Computed values

Compound; Symmetry; Case; Functional; V/N [Å³/atom]; lab value
orthorhombic Ag3Ga3Sn2; Pmm2, #25; external pressure of 1 GPa; PET-OMat-S (machine-learned potential); 20.4; -
rhombohedral LaAlO3; R-3c, #167; -; revPBE+D3(BJ); 10.9; volume 11.05 Å³/atom (diffraction)
magnesite (MgCO3); R-3c; -; rSCAN; 9.2; volume 9.31 Å³/atom (diffraction)
Heusler AuCuZn2; Fm-3m; +1% uniaxial strain along [111]; GGA-PBE; 14.7; unstrained AuCuZn2 (Fm-3m): volume 14.38 Å³/atom (diffraction)
trigonal CoAgCu; P3m1, #156; -; GGA-PBEsol; 13.0; -
rhombohedral PbZrO3; R3m; -; GGA-PBE; 15.0; PbZrO3 (Pbam): volume 14.27 Å³/atom (100 K, diffraction)
orthorhombic Sr2HfPbO6; Amm2, #38; -; r²SCAN; 14.5; -
orthorhombic K2Sr8Si3S5; Fmm2, #42; external pressure of 1.5 GPa; SevenNet-l3i5 (machine-learned potential); 28.2; -